MoCoNiSi6 (space group I4mm) by SevenNet-l3i5 (machine-learned potential) → shear modulus (Hill average) 41.39 GPa, Young's modulus (Hill average) 114.9 GPa, elastic constant C11 189.5 GPa, elastic constant C12 152.2 GPa, elastic constant C13 161.6 GPa, elastic constant C33 226.9 GPa
Bi1 Nb1 Te4 (space group #74) by PET-OMAD-S (machine-learned potential) → shear modulus (Hill average) 7.80 GPa, Young's modulus (Hill average) 20.64 GPa, Poisson's ratio (Hill average) 0.324, longitudinal speed of sound in a polycrystal 2.075 km/s, transverse speed of sound in a polycrystal 1.059 km/s, elastic Debye temperature 110.9 K
Hf1 Si4 V1 W2 (space group #25) by PET-OMat-S (machine-learned potential) → shear modulus (Hill average) 63.70 GPa, Young's modulus (Hill average) 170.5 GPa, Poisson's ratio (Hill average) 0.339, longitudinal speed of sound in a polycrystal 5.213 km/s, transverse speed of sound in a polycrystal 2.575 km/s, elastic Debye temperature 346.5 K
Al2 Ru1 (space group #70) by MACE-MPA-0 (machine-learned potential) → shear modulus (Hill average) 100.4 GPa, Young's modulus (Hill average) 254.8 GPa, Poisson's ratio (Hill average) 0.269, longitudinal speed of sound in a polycrystal 7.157 km/s, transverse speed of sound in a polycrystal 4.022 km/s, elastic Debye temperature 555.1 K; vs experimental value: Debye temperature 520 K (orthorhombic TiSi2 type, ceramic, from elastic constants, ultrasonic pulse echo)
Ruddlesden-Popper strontium orthostannate (space group #139), at 4 GPa by rigid-ion Morse (force field) → shear modulus (Hill average) 61.15 GPa, Young's modulus (Hill average) 158.8 GPa, elastic constant C11 250.7 GPa, elastic constant C12 68.37 GPa, elastic constant C13 77.37 GPa, elastic constant C33 232.0 GPa
MgO (space group Pm-3n) by PET-MAD-S 1.6 (machine-learned potential) → shear modulus (Hill average) 33.92 GPa, Young's modulus (Hill average) 91.37 GPa, energy relative to the rocksalt structure 206.6 meV/atom; vs experimental value: MgO (cubic, Fm-3m): shear modulus 130.3 GPa, Young's modulus 320 GPa
Co3 Pt1 Si4 (space group #146) by MACE-MPA-0 (machine-learned potential) → shear modulus (Hill average) 78.90 GPa, Young's modulus (Hill average) 212.3 GPa, elastic constant C11 337.7 GPa, elastic constant C12 174.7 GPa, elastic constant C13 166.7 GPa, elastic constant C33 368.5 GPa
fcc iron (space group #225) by GGA-PBEsol (remark: not the ground state; doubtful) → shear modulus (Hill average) 188.7 GPa, Young's modulus (Hill average) 467.7 GPa, elastic constant C11 453.3 GPa, elastic constant C12 221.9 GPa, elastic constant C44 261.9 GPa; vs experimental value: Young's modulus 120 GPa (austenite (fcc), 1185 K, dynamic technique), C11 154 GPa (fcc, 1428 K), C12 122 GPa (fcc, 1428 K), C44 77 GPa (γ (fcc), single crystal, 1428 K, adiabatic, approximate); Fe (α, Im-3m): shear modulus 80 GPa (298 K)
Al1 As5 Ga5 Sb1 (space group #156) by GFN1-xTB (tight binding) → shear modulus (Hill average) 20.12 GPa, Young's modulus (Hill average) 54.07 GPa, elastic constant C11 81.93 GPa, elastic constant C12 56.37 GPa, elastic constant C13 30.37 GPa, elastic constant C33 120.5 GPa
C4 Ge2 Si5 Sn1 (space group #156) by SevenNet-0 (machine-learned potential) → shear modulus (Hill average) 48.53 GPa, Young's modulus (Hill average) 128.0 GPa, elastic constant C11 180.7 GPa, elastic constant C12 78.77 GPa, elastic constant C13 84.22 GPa, elastic constant C33 210.2 GPa
Cr1 Nb2 Si6 (space group #21) by PET-OMat-S (machine-learned potential) → shear modulus (Hill average) 121.1 GPa, Young's modulus (Hill average) 295.8 GPa
Zn2Hg2SeTe3 (space group Pm) by Stillinger-Weber (force field) → shear modulus (Hill average) 19.32 GPa, Young's modulus (Hill average) 51.55 GPa